Simulation summary

* SnPbS$_{2}$ (#12), (010) surface plane, d$_{slab}$ = 6.2 Å: HISS theoretical E$_{gap}$ 0.87 eV [observed: bulk SnPbS2 (Pnma): optical gap 1.05 eV]
* Zn$_{6}$Ni$_{5}$Ir (#65), (010) surface plane, d$_{slab}$ = 12.2 Å: LDA theoretical E$_{gap}$ 0.00 eV
* α-copper(I) tetrabromoaluminate, (101) surface plane, d$_{slab}$ = 5.0 Å: HSE06 theoretical E$_{gap}$ 4.51 eV [observed: bulk CuAlBr4 (P-42c): optical gap 4.39 eV (powder, diffuse reflectance onset)]
* barium hexafluorosilicate (BaSiF$_{6}$) (#166): HSE06 theoretical E$_{gap}$ 10.04 eV
* Ta4Mo3WN4 (I4mm): r2SCAN-L theoretical E$_{gap}$ 0.00 eV
* Zr3Ti2Ag (P4/mmm), (110) surface, 10.8 Å film: HSE12 theoretical E$_{gap}$ 0.00 eV
* FeRuTi$_{6}$, (100) surface slab, ~11 Å thick ({110} of the parent tetragonal lattice): HISS theoretical E$_{gap}$ 0.00 eV
* Ba$_{2}$Se$_{3}$ (#2), (010) surface plane, d$_{slab}$ = 9.8 Å: HSE06 theoretical E$_{gap}$ 2.58 eV